Calculated properties

We ran r²SCAN on O1 Rb6 Se2 [P-3m1] and found that its cell volume per atom is 33.1 Å³ per atom.
We ran HISS+SOC on Pt5 Sb1 Sc1 [P4/mmm] (uniaxial [100] strain of +1.2%) and found that its cell volume per atom is 17.0 Å³ per atom.
We ran r²SCAN on N3 Sc2 Ti1 [I4/mmm] and found that its cell volume per atom is 10.7 Å³ per atom.
When YCr2Ga2 [I4/mmm] is calculated with GGA-PBEsol, the cell volume per atom is 16.8 Å³ per atom.
We ran vdW-DF2 on TiAl2 [Cmmm] (+2.25% biaxial strain in the (100) plane) and found that its cell volume per atom is 17.2 Å³ per atom. When unstrained TiAl2 (Cmmm) is measured, the volume is 16.09 Å³/atom (diffraction).
We ran r²SCAN on WAl12 [Im-3] and found that its cell volume per atom is 16.5 Å³ per atom.
We ran r²SCAN on Mn3 Pd5 [P2/m] and found that its cell volume per atom is 14.9 Å³ per atom.
We ran PET-OMat-S (machine-learned potential) on Au [Im-3m] and found that its cell volume per atom is 18.0 Å³ per atom. Measurements on Au (Fm-3m) find a volume of 16.88 Å³/atom (293 K, diffraction).
We ran GGA-PBEsol on Zn2Cd3Hg3Se2Te6 [P1] and found that its cell volume per atom is 31.3 Å³ per atom.
When ordered RhAl0.625Ga0.375 [P1] (P1 chemical order, 58% hetero-pairs) is calculated with PET-OMAD-S+D3(BJ) (machine-learned potential), the cell volume per atom is 13.2 Å³ per atom.
We ran r²SCAN on Ba4 Bi1 Ni1 O8 [Cmmm] (uniaxial [001] strain of +3%) and found that its cell volume per atom is 16.3 Å³ per atom.
When LiCa2RuO6 [I4/m] is calculated with HSE06, the cell volume per atom is 11.0 Å³ per atom.
We ran r²SCAN on V5Ge3 [P63/mcm] (-2% uniaxial strain along [1-100]) (remark: doubtful) and found that its cell volume per atom is 14.0 Å³ per atom. As measured, unstrained V5Ge3 (P63/mcm) has a volume of 14.23 Å³/atom (diffraction).
When I1 Mg1 O6 Tl1 [P312] is calculated with r²SCAN, the cell volume per atom is 12.1 Å³ per atom.
We ran GGA-PBEsol on ordered YAuSi0.25Ge0.75 [Cm] (+2.4% (010) biaxial strain) and found that its cell volume per atom is 20.7 Å³ per atom.
When Co4 Ga1 Pt4 [I4/mmm] is calculated with r²SCAN, the cell volume per atom is 13.4 Å³ per atom.
We ran GGA-PBEsol on Co6CuAg [Pmm2] (at 2.5 GPa) and found that its cell volume per atom is 11.2 Å³ per atom.
When Mo3 S7 Ta1 Te1 [P3m1] is calculated with r2SCAN+D3(BJ), the cell volume per atom is 19.0 Å³ per atom.
We ran rVV10 on Ga2 Mn2 Se5 [P-3m1] (remark: not the ground state) and found that its cell volume per atom is 23.8 Å³ per atom.
When CrCoGe [P63/mmc] is calculated with GGA-PBEsol, the cell volume per atom is 11.8 Å³ per atom. Experimentally, it has a volume of 12.43 Å³/atom (300 K, diffraction).
We ran r2SCAN+D3(BJ) on 1T''-VTe2 (-1% (010) biaxial strain) and found that its cell volume per atom is 23.9 Å³ per atom.
We ran HSE12 on K2 Rb1 S6 Yb3 [C2/m] and found that its cell volume per atom is 26.5 Å³ per atom.
When Si10 Ta1 Ti2 V2 [I4/mmm] is calculated with MACE-MPA-0 (machine-learned potential), the cell volume per atom is 13.4 Å³ per atom.
When Co2 Mg1 Si1 [Fm-3m] is calculated with HSEsol, the cell volume per atom is 10.8 Å³ per atom.